In the lab, unstrained SrTiO3 (Pm-3m) shows a band gap of 3.2 eV (powder, photoelectrochemical photocurrent spectrum). With HSE06 hybrid DFT, we obtain for cubic strontium titanium trioxide (biaxial ε_∥ = +2%, (111) plane) a theoretical band gap E_g of 3.00 eV.
In the lab, CdS (P63mc) at ambient pressure shows a static permittivity of 8.9 (300 K). Calculations on cubic cadmium monosulfide (F-43m) (under 3 GPa) with GGA-PBE (remark: doubtful) yield an ε_s of 9.5.
Calculations on TaNb5As3P3 (Cm) with GGA-PBEsol yield a formation energy from the elements of -0.91 eV/atom.
With GGA-PBE, we obtain for TiIrSi2 (P4/mmm) a cell volume per atom of 13.9 Å^3/atom.